ordered Sn₀.₅Si₀.₅O₂ (I4₁/amd); PET-OMAD-S (machine-learned potential); mean atomic volume: 10.7 Å³/atom
CN₂Nb₆ (P312); PET-MAD-S 1.6 (machine-learned potential); mean atomic volume: 13.7 Å³/atom
4Hc-Se₂Ta (P6₃mc); PBE+D3(BJ); mean atomic volume: 21.1 Å³/atom [expt.: volume = 21.75 Å³/atom (diffraction)]
B₂InV₂ (Cmmm); SevenNet-0 (machine-learned potential) (remark: doubtful: it relaxed to a cell whose proportions differ from the given one's by over 8%); mean atomic volume: 11.6 Å³/atom
As₂Te₃ (C2/m); PET-OMat-S+D3(BJ) (machine-learned potential); mean atomic volume: 27.6 Å³/atom [expt.: volume = 28.25 Å³/atom (diffraction)]
Si2GeO6 (C222); MACE-MPA-0+D3(BJ) (machine-learned potential); mean atomic volume: 14.6 Å³/atom
CsTlSnCl6 (F-43m); GGA-PBEsol; mean atomic volume: 28.6 Å³/atom
Al₂Ga₃InN₆ (P31m); GGA-PBEsol; mean atomic volume: 11.6 Å³/atom